## RhPb (P6/mmm), (20-21) surface
r2SCAN+rVV10 results
work function Φ: 4.36 eV

## MoSiO5(101) slab (P212121)
r2SCAN+U+rVV10 results
surface energy per unit area: 0.98 J/m^2

## IrTiGe (Pnma)
DFT-r2SCAN results
G-modulus: 82 GPa
elastic modulus (E): 216 GPa

## Ag35Sr (P-6m2)
DFT-r2SCAN results
net magnetization: 0.00 μ_B/atom

## TeO3 (Fd-3m)
DFT-HSE06 results
calculated E_g^dir: 2.56 eV
calculated E_g (with SOC): 2.19 eV
lab value: TeO3 (R-3c): band gap = 3.1 eV (reanalysis of a published diffuse reflectance spectrum)

## MnCeGe (P4/nmm)
the Hubbard-I limit (on PBEsol, with multiplets scaled to measurement) results
Hubbard-I f-ion valence: 3
energy to transfer an electron from the valence band to the f shell (Hubbard-I): 3.7 eV

## Al6GaSb7 (P63)
DFT-HSE06 results
calculated band-gap energy: 1.50 eV

## Cd2Ca6As2S5 (R-3m)
an optimally tuned hybrid (PBE-based) results
SR exact-exchange weight from optimal tuning: 24.4 %
quadratic spread of the Wannier function used to tune the functional: 3.93 Å²

## Zr6Ni7Ga16 (Fm-3m)
DFT-r2SCAN results
density ρ: 7.76 g/cm³
energy relative to the most stable decomposition products: 80 meV atom⁻¹
cohesive energy of the solid: 4.37 eV/atom
D(E_F): 0.36 per eV per atom

## MgBi2O4 (R-3m)
DFT-HSE06 results
calculated band-gap energy: 2.07 eV

## LiAlSn2B4O12 (R-3), neutral vacant oxygen site, O-rich
DFT-r2SCAN results
E_f: 4.45 eV

## SrBAsO5 (P31)
DFT-r2SCAN results
net magnetization: 0.00 μ_B/atom

## Ti2Ge (P4/nmm)
DFT-r2SCAN results
net magnetization: 0.00 μ_B/atom

## RuY2 (Pnnm)
DFT-r2SCAN results
calculated band-gap energy: 0.00 eV

## LuK3F6 (Ia-3)
r2SCAN+rVV10 results
density ρ: 3.52 g/cm³
energy relative to the most stable decomposition products: 56 meV atom⁻¹
cohesive energy of the solid: 4.83 eV/atom

## CuNi5Ge3 (P63/mcm)
DFT-r2SCAN results
density ρ: 9.08 g/cm³
energy relative to the most stable decomposition products: 42 meV atom⁻¹
cohesive energy of the solid: 4.51 eV/atom
D(E_F): 0.44 per eV per atom

## CuGe64 (R-3m)
DFT-r2SCAN results
net magnetization: 0.00 μ_B/atom

## CsCl-type CdSc
DFT-r2SCAN results
formation energy: -0.33 eV/atom

## Ga2AgNaO4(101) slab (P21)
DFT-r2SCAN results
remark: may be polar
surface energy per unit area: 0.96 J/m^2

## Hf2Rb4B7N7F12 (P3)
DFT-r2SCAN results
mean atomic volume: 15.5 Å³ per atom

## Ga2MgS4 (R-3m)
HSE06+D3 results
calculated band-gap energy: 2.41 eV

## Hf2B3Sb (C2/m), no spin
r2SCAN+rVV10 results
formation energy: -0.87 eV/atom

## W2TiKSi6N12 (P-62m)
DFT-r2SCAN results
density ρ: 5.01 g/cm³
energy relative to the most stable decomposition products: 27 meV atom⁻¹
cohesive energy of the solid: 6.03 eV/atom
D(E_F): 0.13 per eV per atom

## Li3VSe4 (I-42m), interstitial Ag
r2SCAN+rVV10 results
change in total cell magnetisation on addition of one silver atom: 1 μ_B

## IrAsSe (Pca21)
r2SCAN+rVV10 results
G-modulus: 112 GPa
elastic modulus (E): 276 GPa

## AgSrNa (Cmcm)
DFT-r2SCAN results
net magnetization: 0.00 μ_B/atom

## Ga18GdB5N24 (P1)
DFT-HSE06 results
calculated E_g^dir: 3.43 eV

## AuFe5Mn2N7 (R3m)
DFT-r2SCAN results
density ρ: 7.65 g/cm³
cohesive energy of the solid: 4.55 eV/atom
D(E_F): 0.451 per eV per atom

## YThBeAl2Si3 (P3m1)
DFT-r2SCAN results
mean atomic volume: 19.6 Å³ per atom

## VAl23Te12S24 (P1)
DFT-r2SCAN results
G-modulus: 22 GPa
elastic modulus (E): 53 GPa

## HfMg2Ge5Se12 (P312)
DFT-r2SCAN results
mean atomic volume: 25.6 Å³ per atom

## RbSc3Th2Se6 (P-3m1)
DFT-r2SCAN results
G-modulus: 37 GPa
elastic modulus (E): 94 GPa